r2SCAN+rVV10 predicts that an atomically thin sheet of HfCrS₂Te₂ in P2/m (number of layers: 2) has a net moment of 0.4 μB per atom.

DFT (PBEsol) gives TiTa₂Ge₂(100) surface in P4/mbm (film 13.4 angstroms in thickness) a density of states within about 0.2 eV of the Fermi level of 0.639 states/eV per atom.

SevenNet-l3i5 (machine-learned potential) predicts that a Ga atom occupying a Sn lattice site (Ga(Sn)) in perovskite CdSnO₃ (site fraction 1/8) has a substitution energy of 1.0 eV.

DFT (PBEsol) predicts that Zr8Fe3Pt in C222 has a volume of 19 Å³ per atom.

HISS gives a Co atom occupying a Pd lattice site (Co(Pd)) (6-fold site) in La₆Pd₁₃Zn₄ in Im-3m (site fraction 1/26) a density of states within about 0.4 eV of the Fermi level of 0.321 states/eV per atom.

SevenNet-0+D3(BJ) (machine-learned potential) predicts that AsNbO₄ in P-1 has a shear modulus (Hill average) of 28.28 GPa, a Young's modulus (Hill average) of 70.26 GPa and a Poisson's ratio (Hill average) of 0.242.

r2SCAN+D3(BJ)-ATM+SOC gives a Mg atom occupying a Ta lattice site (Mg(Ta)) (site 3 of 3) in TaSe₂ in P-6m2 (site fraction 1/16) a density of states within about 0.4 eV of the Fermi level of 0.560 states/eV per atom.

PET-OMat-S (machine-learned potential) predicts that the (110) surface of Sc4AgCu in P4/mmm (4.6 Å film) has a surface energy of 0.9 J/m².

DFT (PBEsol) gives Ca₂WO₅(001) surface in C2 (film 21.5 angstroms in thickness) a surface energy of 0.6 J/m².

r2SCAN meta-GGA predicts that a Pb atom occupying an In lattice site (Pb(In)) (site 2 of 3) in InGaN₂ in Pm (site fraction 1/6) has a substitution energy of 2.4 eV.

MACE-MPA-0 (machine-learned potential) predicts that Zr₂Nb₂Ta₄SiGe₃ in I4mm has a highest zone-centre vibration of the computed cell of 355.0 cm⁻¹ and an energy of mixing from ZrNbTa2Ge2 and ZrNbTa2Si2 in the P4mm structure of -9.943 meV/atom.

DFT (PBEsol) gives Ag₃BrI₂(010) surface in Imm2 (film 6.7 angstroms in thickness) an electron affinity of 3.7 eV.

HSE06 hybrid DFT predicts that a neutral Mo vacancy (site 2 of 4) in Mo4C3 in R3m (28-atom cell) (remark: doubtful: the average over energy may be far from the value at the Fermi level itself, and can even change the other way) has a density of states within about 0.4 eV of the Fermi level of 0.337 states/eV per atom.

DFT (PBEsol) predicts that Cd substituting for P in Mg2PN3 in Cmc21 (12.5% Cd) has a calculated widest gap near the Fermi level of 2.846 eV and a calculated gap between filled and empty levels of 0.000 eV. Experiment gives undoped Mg2PN3 (Cmc21) a band gap of 5.0 eV (powder, diffuse reflectance).

HSE06 hybrid DFT gives Ag₂CdSnS₂Se₂ in Fmm2 a calculated widest gap near the Fermi level of 0.924 eV and a calculated gap between filled and empty levels of 0.924 eV.

DFT-LDA gives CaScSe₂(10-10) surface in R-3m (film 3.4 angstroms in thickness) a work function of 4.2 eV.

DFT-LDA predicts that a neutral Al vacancy (V(Al)) in Ti₃Cu₂Al in P4/mmm (vs. pure elements, 24 atoms/cell) (remark: doubtful: it includes the strain energy of another functional's geometry) has a defect formation energy of 3.5 eV.

HSEsol predicts that the (10-10) surface of rhombohedral Ni3Se2 in R32 (10.3 Å film) has a density of states within about 0.2 eV of the Fermi level of 0.289 states/eV per atom.

DFT (PBEsol) gives ZrTi₂PdO in I4/mcm a density of states within about 0.4 eV of the Fermi level of 0.804 states/eV per atom.

DFT (PBEsol) predicts that a neutral Rh interstitial (Rhᵢ) in Sr₃Rh₂Cu in R-3c (supercell of 24 atoms) has a density of states within about 0.4 eV of the Fermi level of 0.756 states/eV per atom.

DFT (PBEsol) predicts that a Nb atom occupying a Ta lattice site (Nb(Ta)) (next to 6 Mo and 2 Ta) in Ta₂Mo in P-3m1 (site fraction 1/24) has a density of states within about 0.4 eV of the Fermi level of 0.958 states/eV per atom.

r2SCAN+SOC gives a neutral vanadium vacancy (Vac(V)) (site 4 of 4) in V₁₅Ru in Pm-3m (supercell of 32 atoms) a density of states within about 0.4 eV of the Fermi level of 1.332 states/eV per atom.

HSE06 hybrid DFT gives Hg₂Zn₂STe₃(010) surface in Cm (film 6.5 angstroms in thickness) an ionization potential of 5.9 eV.

r2SCAN+D3(BJ) predicts that AsPN₂F₄ in Cm has a bulk modulus of 16 GPa.

HISS+SOC gives Rh₂In₂Sn(100) surface in P4/mbm (film 3.5 angstroms in thickness) a calculated band gap of 0.0 eV.

DFT (PBEsol) predicts that a (101) film of Zr4GaSi (about 8 Å thick (on the ordered crystal's own axes), with Sn for the outermost Ga) has a work function of 3.6 eV.

DFT-LDA predicts that a (0001) film of Au2In3 (about 13 Å thick) has a work function of 3.9 eV.

HISS gives InSiO₃(11-20) surface in P-31m (film 7.1 angstroms in thickness) an ionization potential of 8.4 eV.

HSE06 hybrid DFT predicts that an Au atom occupying a Ta lattice site (Au(Ta)) in M-type GdTaO₄ (site fraction 1/4) (remark: doubtful) has a calculated widest gap near the Fermi level of 2.897 eV.

DFT (PBEsol) gives a neutral interstitial Li atom (Liᵢ) in Cs₃PS₃ in R3m (vs. pure elements, 56 atoms/cell) a defect formation energy of 0.5 eV.

rMS-RPBEl predicts that Hf₂CN₄(10-11) surface in P-3m1 (film 11.3 angstroms in thickness) has an ionization potential of 5.4 eV.

DFT-LDA gives a neutral I vacancy (V(I)) (site 1 of 2) in Cs₂NbClI₅ in I4mm (supercell of 36 atoms) a density of states within about 0.4 eV of the Fermi level of 0.833 states/eV per atom.